Simulation summary

cubic Ru3Sb (Pm-3m), constrained to the Ni3Sb lattice by PBE → incompressibility 455 GPa
orthorhombic SrHf7 (Pmm2) by PBE → incompressibility 81 GPa
Hg5Se2Te3 (R3m) by PET-MAD-S 1.6 (machine-learned potential) → incompressibility 41 GPa
cubic perovskite CsPbI3 by RPBE → incompressibility 12 GPa; vs expt.: CsPbI3 (Pnma): bulk modulus 14 GPa (powder, synchrotron XRD in a diamond anvil cell)
orthorhombic LaAlO3 (Imma) by PBEsol → incompressibility 196 GPa; vs expt.: LaAlO3 (R-3c): bulk modulus 195.8 GPa (average of Carpenter et al.'s measured elastic constants)
V4CN3 (Pm-3m), at 7.5 GPa by r2SCAN → incompressibility 366 GPa
hexagonal K3Mo2O7I (P63/mmc) by PBEsol → incompressibility 25 GPa
Sn (Pm-3m) by LDA → incompressibility 58 GPa; vs expt.: Sn (I41/amd): bulk modulus 53 GPa